Calculated properties

| crystal | space group | system | method | volume per atom [Å3/atom] | measured |
|---|---|---|---|---|---|
| E-phase TiNiSi | - | - | GGA-PBE | 13.2 | volume 13.19 Å³/atom (diffraction) |
| tetragonal Pb2TiTaO6 | P4/mmm, tetragonal | -0.5% [100] uniaxial strain | GGA-PBEsol | 12.7 | - |